NbVC(11-20) slab (P3m1, #156), 6.0 Å film / WC / DOS near EF (about ±0.2 eV) 0.926 states/eV per atom
rock-salt RbH (Fm-3m, #225) / HSE06@PBE / calculated energy band gap 3.9 eV; vs lab value: band gap = 4.91 eV (powder, optical transmission)